DFT results

- cubic SrF2: LDA lowest optical phonon at the zone centre (negative if imaginary) 236.6 cm⁻¹, mean electronic relative permittivity 2.328, long-wavelength refractive index (mean over directions) 1.526, birefringence (extraordinary less ordinary index) 0.000; vs expt.: electronic permittivity = 2.07 (fluorite, 80 K), refractive index = 1.43 (single crystal, at 1064 nm)
- CrF3 (R-3c, No. 167), lattice fixed to that of MoF3: PBE largest spin moment on one atom 2.692 μB; vs expt.: unstrained CrF3 (rhombohedral VF3 type, R-3c): ordered moment = 3 μB (for Cr, neutron diffraction)
- rock-salt CrN (Fm-3m): PBE (remark: not the ground state) mean Fermi velocity 2.154 10⁵ m/s, spin polarisation near the Fermi level 77.10 %, elastic constant C11 397.4 GPa, largest spin moment on one atom 2.307 μB; vs expt.: ordered moment = 2.4 μB (for Cr, in the orthorhombic phase below the Néel point, by neutron diffraction); CrN (Fm-3m): C11 = 540 GPa (film, X-ray diffraction strain analysis of a polycrystalline coating)
- α-Co (P6_3/mmc, No. 194), +2% biaxial strain parallel to (0001): PBEsol strain normal to the (0001) plane -1.083 %
- CuK2F4 (P2_1/c, No. 14): PBE+D3(BJ) (remark: doubtful) hole mass (harmonic mean over directions) 6.293 m_e
- MnSb (P6_3/mmc, No. 194): PBEsol density 7.695 g/cm³, mean distance to the nearest neighbour 2.689 Å, lattice constant a 4.004 Å, lattice constant c 5.492 Å, mean distance from the Mn site to its 8 nearest neighbours 2.703 Å; vs expt.: density = 6.9 g/cm³, a = 4.157, c = 5.765 Å (diffraction)
- CaZn3O4 (P3m1): SevenNet-l3i5 (machine-learned potential) lowest optical phonon at the zone centre (negative if imaginary) 28.81 cm⁻¹
- YLuO3 (R-3c): r2SCAN hole mass (harmonic mean over directions) 0.927 m_e
- wurtzite ZnSe, +2% biaxial strain parallel to (0001): Stillinger-Weber (force field) (remark: without LO-TO splitting) highest zone-center phonon 331 cm⁻¹; vs expt.: unstrained ZnSe (zinc blende, F-43m): highest zone-centre phonon = 205 cm⁻¹ (powder, 300 K, Raman scattering)
- CsGeI3 (P4/mbm, No. 127): r2SCAN volume 42.1 Å³ per atom; vs expt.: CsGeI3 (R3m): volume = 42.79 Å³/atom (293 K, diffraction)
- L12 Ni3Mn (Pm-3m), +0.5% biaxial strain in the (111) plane: PBEsol magnetic moment 1.14 μB per atom; vs expt.: unstrained Ni3Mn (Cu3Au type (L1_2), Pm-3m): saturation moment per atom = 1.02 μB
- ordered InSe0.5S0.5 (P-6m2, No. 187): r²SCAN+D4 theoretical smallest direct gap 0.926 eV